Calculated properties

crystal  symmetry  case  method  result  measured
Nb4AsP3  Cm, #8  substitutional Te on the As site (site 1 of 2), 1 in 4  DFT (r2SCAN)  a 15.38 Å; b 3.398 Å; unit cell dimension c 12.07 Å; avg. dopant–NN distance (6 neighbors) 2.699 Å; relative change in volume per atom 1.397 %  -
Ba2ZnO3  C2/c, #15  -  hybrid DFT (HSE06)  a 5.891 Å; b 11.37 Å; unit cell dimension c 12.54 Å; volumetric mass density 6.149 g/cm3; mean nearest-neighbour distance 2.209 Å; cell angle beta (conventional cell) 93.28 degrees  a = 5.833, b = 11.376, c = 12.585 Å (cell quoted from Z. Anorg. Allg. Chem. 612, on the paper's own axes)
WRhPtNi  I-4m2, #119  -  DFT (r2SCAN)  a 3.811 Å; unit cell dimension c 7.546 Å  -
TbCuSi  P63/mmc, #194  -  DFT-PBEsol  a 4.096 Å; unit cell dimension c 7.434 Å  -